Q: What does PBE0@PBE give for rock salt SrO in No. 225 (6 GPa)?
A: The calculated energy band gap is 5.73 eV.
Measurements on SrO (Fm-3m) at ambient pressure find a band gap of 5.8 eV.

Task: estimate the DFT-PBEsol result for CaCN₂ in No. 166 (ε_biax = +1.5% in the (0001) plane, all other strains zero).
Answer: calculated energy band gap 3.44 eV

Task: estimate the DFT-r2SCAN result for bcc Rb.
Answer: calculated energy band gap 0.00 eV
Experiment gives it a band gap of 0 eV (a metal, no gap).

Task: estimate the optB88-vdW result for Cs2SnI6 in Fm-3m.
Answer: calculated energy band gap 0.00 eV